First-principles data

HSE gives TeSe<sub>3</sub>O (space group P1, #1) (at p = 4 GPa) a theoretical VBM–CBM gap of 1.29 eV.

vdW-DF-C09 predicts that NbCrPt<sub>14</sub> (space group P-1, #2) has a DOS within ~0.4 eV of E<sub>F</sub> of 1.062 states/eV per atom, a spin polarisation near the Fermi level of 16.39 % and a largest local magnetic moment (spin contribution) of 2.530 μB.

DD-RSH-CAM predicts that Al<sub>5</sub>InP<sub>2</sub>As<sub>4</sub> (space group P3m1, #156) has a theoretical E<sub>g</sub> (direct) of 1.944 eV and a median photon energy of the optical transitions of 5.038 eV.

optB86b-vdW+SOC gives Ta2VSnSe8 (space group P3m1) a DOS within ~0.4 eV of E<sub>F</sub> of 0.510 states/eV per atom, a largest local magnetic moment (spin contribution) of 1.237 μB and a max. abs. orbital moment on a single atom of 0.031 μB.

GGA-PBEsol gives CoNi12Ga3 (space group P4/mmm) a ΔH<sub>f</sub> of -0.24 eV per atom.

PET-OMat-S (machine-learned potential) gives MnLi<sub>2</sub>SiTe<sub>4</sub> (space group I-42m, #121) a second-order elastic constant C<sub>44</sub> of 13.58 GPa, a Poisson's ratio (Hill) of 0.309, a polycrystalline P-wave velocity of 3.261 km/s, a polycrystalline shear wave velocity of 1.715 km/s and an elastic-constant Debye temperature T<sub>D</sub> of 183.8 K.

r²SCAN+D3(BJ) gives Se<sub>2</sub>S (space group P2<sub>1</sub>, #4) (biaxially strained by -3.6% in the (001) plane, cell otherwise fixed) (remark: doubtful) a conduction-band effective mass of 0.38 m_0.

TM gives TaCuGa<sub>2</sub> (space group P4/mmm, #123) a DOS within ~0.2 eV of E<sub>F</sub> of 0.220 states/eV per atom and an average v<sub>F</sub> of 7.575 10⁵ m/s.

CAM-B3LYP gives CI<sub>5</sub>NS<sub>2</sub> (space group P-1, #2) a theoretical VBM–CBM gap of 5.64 eV.

Experimentally, Sn (Fd-3m) has a volume of 34.19 Å³/atom (diffraction). GFN1-xTB (tight binding) predicts that alpha-Sn has a volume per atom of 34.4 Å³/atom.

In experiments on InBi (P4/nmm), the volume is 29.88 Å³/atom (diffraction). WC gives InBi (space group Fm-3m, #225) a volume per atom of 30.0 Å³/atom.

r²SCAN+rVV10 gives H<sub>2</sub>Ca<sub>2</sub>O<sub>3</sub> (space group P-3m1, #164) (uniaxially strained by +1.6% along [11-20]) a volume per atom of 11.9 Å³/atom.

GGA-PBEsol gives Au3Ge (space group Pmmn) a ΔH<sub>f</sub> of 0.03 eV per atom.

OFR2 predicts that Sb<sub>2</sub>GaP<sub>2</sub>As (space group I4mm, #107) has a ΔH<sub>f</sub> of 0.07 eV per atom.

HSE06+D3 predicts that Au<sub>2</sub>N<sub>4</sub>TeSe (space group P1, #1) has a volume per atom of 26.1 Å³/atom.

HSE predicts that CaTl2Se2O8 (space group R-3m) (on the lattice of SrTl2Se2O8) has a theoretical E<sub>g</sub> (direct) of 5.621 eV and a harmonic mean of the directional hole effective masses of 2.051 m_0.

GGA-PBEsol gives Nb2Pb (space group I4/mmm) a K<sub>0</sub> of 153 GPa.

r²SCAN gives ScTiGeN (space group P-3m1) a ΔH<sub>f</sub> of -1.35 eV per atom.

GGA-PBEsol gives CaLaGdCu<sub>6</sub> (space group P6<sub>3</sub>/mmc, #194) a theoretical density of 7.056 g/cm3, a mean nearest-neighbor separation of 2.627 angstrom, a lattice constant a of 7.306 angstrom and a cell parameter along the c axis of 7.306 angstrom.

r²SCAN gives SrRh<sub>2</sub>SiGe (space group P4/nmm, #129) a theoretical density of 7.242 g/cm3, a mean nearest-neighbor separation of 2.614 angstrom, a lattice constant a of 4.245 angstrom, a cell parameter along the c axis of 10.03 angstrom and a shortest distance between rhodium and a neighbouring atom of 2.432 angstrom.

GGA-PBEsol gives TaNi2Al5 (space group I4/mmm) (at 6 GPa) a volume per atom of 13.2 Å³/atom.

As measured, NbO2 (tetragonal, I41/a) has a Debye temperature of 594.8 K (296 K, from elastic constants, Hill average of measured single-crystal constants). PET-OMat-S (machine-learned potential) gives NbO<sub>2</sub> (space group Fm-3m, #225) an elastic-constant Debye temperature T<sub>D</sub> of 712.8 K.

LAK predicts that Sn<sub>2</sub>HfSSe<sub>5</sub> (space group P3m1, #156) has a theoretical E<sub>g</sub> (direct) of 1.544 eV.

HSE gives Zr<sub>3</sub>Rh<sub>2</sub>Ga<sub>4</sub> (space group P-6, #174) (at p = 8 GPa) a volume per atom of 16.3 Å³/atom.